DFT results

(NH4)2C4O4 (C2/m)
functional: r²SCAN+rVV10
volume: 9.0 Å3/atom
observed: volume 9.35 Å³/atom (diffraction)